Simulation summary

IrAl5 (Pmmm), +2.4% biaxial strain in the (010) plane by DFT-PBEsol -> cell volume per atom 15.3 Å³ per atom
Sr2ScLaIr (P4/mmm) by DFT-HSE06 -> cell volume per atom 38.1 Å³ per atom
MoNi2Si3 (R3m) by DFT (LDA) -> cell volume per atom 13.3 Å³ per atom
CaCuZnAl (R3m) by MS2 -> cell volume per atom 20.0 Å³ per atom
rhombohedral GaNZr$_{2}$ (R$\bar{3}$m) by DFT-r2SCAN -> cell volume per atom 16.1 Å³ per atom
orthorhombic ordered Hg$_{0.5}$Zn$_{0.5}$S$_{0.5}$Se$_{0.5}$ (Pmm2) by DFT-PBEsol -> cell volume per atom 23.7 Å³ per atom
rhombohedral BaCdInPd (R3m) by GAM -> cell volume per atom 30.7 Å³ per atom
orthorhombic KLaO$_{6}$Zr$_{2}$ (Imm2) by DFT-PBEsol -> cell volume per atom 13.8 Å³ per atom
ZrGeO4 (Cmmm), -0.75% biaxial strain in the (001) plane by SG4 -> cell volume per atom 11.0 Å³ per atom; vs expt.: unstrained ZrGeO4 (I41/a): volume 10.41 Å³/atom (diffraction)
monoclinic CN$_{3}$Nb$_{4}$ (Pm) by rVV10 -> cell volume per atom 12.5 Å³ per atom
tetragonal Ga$_{6}$La (P4/mmm) by r²SCAN+SOC -> cell volume per atom 20.3 Å³ per atom
cubic Ca$_{2}$HgSi (Fm$\bar{3}$m) by MACE-MPA-0 (machine-learned potential) -> cell volume per atom 25.0 Å³ per atom